DFT results

According to PET-OMAD-S (machine-learned potential), KAuC2N2 (space group R-3m) has a second-order elastic constant C44 of 7.37 GPa and a νH of 0.255.
At the HSE06 level, Ba2Pd6GaAs (space group R-3m) shows a second-order elastic constant C44 of 17.90 GPa, a νH of 0.375, a polycrystalline longitudinal sound velocity of 3.728 km/s, an isotropic aggregate VS of 1.669 km/s and a Debye characteristic temperature from elastic data of 199.7 K.
At the PBEsol level, LiHfIrSi (space group F-43m) shows a second-order elastic constant C44 of 113.5 GPa, a νH of 0.295, a polycrystalline longitudinal sound velocity of 4.989 km/s, an isotropic aggregate VS of 2.689 km/s and a Debye characteristic temperature from elastic data of 368.1 K.
At the MACE-MPA-0 (machine-learned potential) level, KLiAgAs (space group R3m) shows a second-order elastic constant C44 of 5.57 GPa, a νH of 0.258, a polycrystalline longitudinal sound velocity of 3.455 km/s, an isotropic aggregate VS of 1.974 km/s and a Debye characteristic temperature from elastic data of 219.8 K.
According to EAM (force field), MoNi₇ (space group P-6m2) has a second-order elastic constant C44 of 42.07 GPa, a νH of 0.368, a polycrystalline longitudinal sound velocity of 4.791 km/s, an isotropic aggregate VS of 2.188 km/s and a Debye characteristic temperature from elastic data of 325.2 K.
At the PET-MAD-S 1.6 (machine-learned potential) level, BaSrPCl (space group R3m) shows a second-order elastic constant C44 of 17.89 GPa, a νH of 0.233, a polycrystalline longitudinal sound velocity of 3.758 km/s, an isotropic aggregate VS of 2.217 km/s and a Debye characteristic temperature from elastic data of 228.4 K.
At the SevenNet-0 (machine-learned potential) level, Cd5HgS4Se2 (space group P3m1) shows a second-order elastic constant C44 of 12.10 GPa, a νH of 0.368, a polycrystalline longitudinal sound velocity of 3.548 km/s, an isotropic aggregate VS of 1.620 km/s and a Debye characteristic temperature from elastic data of 179.8 K.
According to SevenNet-l3i5 (machine-learned potential), Hf2V3N5 (space group P-6m2) has a second-order elastic constant C44 of 69.97 GPa, a νH of 0.356, a polycrystalline longitudinal sound velocity of 6.551 km/s, an isotropic aggregate VS of 3.097 km/s and a Debye characteristic temperature from elastic data of 479.9 K.
According to PET-MAD-S 1.6 (machine-learned potential), Pb₂GeSi (space group R3m) has a second-order elastic constant C44 of 17.51 GPa, a νH of 0.351, a polycrystalline longitudinal sound velocity of 3.054 km/s, an isotropic aggregate VS of 1.462 km/s and a Debye characteristic temperature from elastic data of 155.8 K.
At the GFN1-xTB (tight binding) level, GaN (space group P4₂/mnm) shows a second-order elastic constant C44 of 42.22 GPa, a νH of 0.291, an empirically estimated Vickers hardness of 6.634 GPa, a polycrystalline longitudinal sound velocity of 5.398 km/s, an isotropic aggregate VS of 2.933 km/s and a Debye characteristic temperature from elastic data of 408.0 K. When GaN (P63mc) is measured, the transverse speed of sound is 4.44 km/s (from the single-crystal elastic constants). When GaN (wurtzite, P63mc) is measured, the Poisson's ratio is 0.23, the nanoindentation hardness is 15.5 GPa (300 K), the longitudinal speed of sound is 8 km/s and the Debye temperature is 636 K (0 K, from elastic constants, derived from measured elastic constants).
At the SevenNet-0 (machine-learned potential) level, LiCuHgSnTe₄ (space group I-4) shows a second-order elastic constant C44 of 11.18 GPa, a νH of 0.374, a polycrystalline longitudinal sound velocity of 2.701 km/s, an isotropic aggregate VS of 1.211 km/s and a Debye characteristic temperature from elastic data of 127.7 K.
According to SevenNet-0 (machine-learned potential), Y₂MnAl₄Ge₂ (space group I4/mmm) has a second-order elastic constant C44 of 21.38 GPa, a νH of 0.365, a polycrystalline longitudinal sound velocity of 5.210 km/s, an isotropic aggregate VS of 2.402 km/s and a Debye characteristic temperature from elastic data of 301.3 K.
At the PET-MAD-S 1.6 (machine-learned potential) level, Ba5CuZn4 (space group P4/mmm) shows a second-order elastic constant C44 of 15.03 GPa, a νH of 0.248, a polycrystalline longitudinal sound velocity of 2.924 km/s, an isotropic aggregate VS of 1.693 km/s and a Debye characteristic temperature from elastic data of 174.6 K.
At the PET-OMat-S (machine-learned potential) level, In₃Cu₂Co₂Sb₃ (space group P3m1) shows a second-order elastic constant C44 of 38.33 GPa, a νH of 0.330, a polycrystalline longitudinal sound velocity of 3.719 km/s, an isotropic aggregate VS of 1.875 km/s and a Debye characteristic temperature from elastic data of 230.9 K.
At the MACE-MPA-0 (machine-learned potential) level, Co₄PtFe₄ (space group I4/mmm) shows a second-order elastic constant C44 of 110.2 GPa, a νH of 0.343, a polycrystalline longitudinal sound velocity of 5.011 km/s, an isotropic aggregate VS of 2.451 km/s and a Debye characteristic temperature from elastic data of 356.2 K.
According to Stillinger-Weber (force field), Cd₅SSeTe₃ (space group R3m) has a second-order elastic constant C44 of 22.47 GPa, a νH of 0.282, a polycrystalline longitudinal sound velocity of 3.740 km/s, an isotropic aggregate VS of 2.059 km/s and a Debye characteristic temperature from elastic data of 218.2 K.
At the PET-OMat-S (machine-learned potential) level, YNi₂Ga (space group P6₃/mmc) shows a second-order elastic constant C44 of 36.58 GPa, a νH of 0.299, a polycrystalline longitudinal sound velocity of 4.734 km/s, an isotropic aggregate VS of 2.535 km/s and a Debye characteristic temperature from elastic data of 331.8 K.
According to PET-MAD-S 1.6 (machine-learned potential), TiNb3C3 (space group R3m) has a second-order elastic constant C44 of 18.11 GPa and a νH of 0.375.
According to PET-MAD-S 1.6+D3(BJ) (machine-learned potential), LuSbO₄ (space group I4₁/amd) has a second-order elastic constant C44 of 56.40 GPa, a νH of 0.331, a polycrystalline longitudinal sound velocity of 5.436 km/s, an isotropic aggregate VS of 2.730 km/s and a Debye characteristic temperature from elastic data of 378.6 K.
According to PBEsol, KMnBiCl₆ (space group P312) has a second-order elastic constant C44 of 6.59 GPa, a largest local spin magnetic moment μ_spin of 4.407 Bohr magnetons, a MAE (positive for easy axis) of 0.017 meV per atom, a MAE per unit volume (positive for easy-axis anisotropy) of 0.092 MJ/m³, a μ_orb of the most magnetic element of 0.004 Bohr magnetons and a νH of 0.326.
At the PET-OMat-S (machine-learned potential) level, Mo3Mn5 (space group P4/mmm) shows a second-order elastic constant C44 of 60.11 GPa, a νH of 0.342, a polycrystalline longitudinal sound velocity of 5.236 km/s, an isotropic aggregate VS of 2.565 km/s and a Debye characteristic temperature from elastic data of 364.3 K.
According to r2SCAN+D3(BJ), AlGeS₃ (space group P-31m) (on the lattice of InGeS3) (remark: doubtful: a control may not isolate what it is meant to, or may not be quite as described) has a second-order elastic constant C44 of 5.37 GPa.
At the PET-OMat-S (machine-learned potential) level, Mn3SiTe4 (space group I-42m) (remark: not the ground state) shows a second-order elastic constant C44 of 13.24 GPa, a νH of 0.320, a polycrystalline longitudinal sound velocity of 3.262 km/s, an isotropic aggregate VS of 1.678 km/s and a Debye characteristic temperature from elastic data of 176.6 K.
According to SevenNet-l3i5 (machine-learned potential), B₂Al₄As₅P (space group P3m1) has a second-order elastic constant C44 of 27.46 GPa, a νH of 0.316, an empirically estimated Vickers hardness of 4.771 GPa, a polycrystalline longitudinal sound velocity of 5.631 km/s, an isotropic aggregate VS of 2.918 km/s and a Debye characteristic temperature from elastic data of 358.5 K.